Simulation summary

PBE run on tetragonal NbAs in I4_1md, No. 109 (remark: without LO-TO splitting) finished: highest zone-center phonon = 261 cm-1 [measured: highest zone-centre phonon = 268 cm⁻¹ (at room temperature, by Raman spectroscopy, on a single crystal)]